Crystal, Symmetry, System, measured, Theory, Remark, Result
InSbS3, C2/m, -, -, LDA, -, hole effective mass (harmonic mean over directions) 0.561 m0
cubic perovskite PbSnO3, Pm-3m, -, "PbSnO3 (Fd-3m): band gap = 2.8 eV (powder, UV-vis diffuse reflectance)", HSEsol, -, calculated minimum direct band gap 3.668 eV
MoTe2, -, "sheet, -0.5% biaxial strain in its plane", -, MACE-MPA-0 (machine-learned potential), without LO-TO splitting, highest-frequency Γ mode without LO–TO splitting 271 cm^-1
InN, -, -, "band gap = 0.7 eV (300 K, direct)", HSE06, -, calculated E_g 0.57 eV
GaAlSe3, No. 12, under an applied pressure of 1 GPa, -, PET-MAD-S 1.6 (machine-learned potential), -, average volume per atom 22.1 Å3/atom
Ag6InSi, No. 123, (001)-plane biaxial strain: +1%, -, PBEsol, -, average volume per atom 17.0 Å3/atom
TaWVP3, No. 8, -, -, PBEsol+SOC, -, density of states within about 0.2 eV of the Fermi energy 0.423 states/eV per atom
In3Ga5Se6S2, No. 156, (0001)-plane biaxial strain: +1%, -, r2SCAN+D3(BJ), -, electron effective mass 0.15 m0
MgZnSe2, No. 156, (0001)-plane biaxial strain: -0.8%, -, PBEsol, -, calculated E_g 1.59 eV
Cs2SeBr6, No. 225, -, -, PBEsol, -, formation energy per atom -1.14 eV per atom
LaYIn2O6, P3m1, -, -, MACE-MPA-0 (machine-learned potential), without LO-TO splitting, highest-frequency Γ mode without LO–TO splitting 506 cm^-1
Fe3GaC, Pm-3m, no spin, -, PBEsol, doubtful, density of states within about 0.4 eV of the Fermi energy 1.236 states/eV per atom
Pb2SrP2O8, No. 166, -, -, revTPSS, doubtful: it includes the strain energy of another functional's geometry, formation energy per atom -2.23 eV per atom
wurtzite GaAs, -, -, GaAs (F-43m): formation enthalpy = -71 kJ/mol (298 K), PBEsol+D3(BJ), -, formation energy per atom -0.26 eV per atom
CdZn3Te4, No. 8, -, -, WC, -, hole effective mass (harmonic mean over directions) 0.181 m0
Ho3Co3As5, No. 12, -, -, PBE, -, average volume per atom 18.5 Å3/atom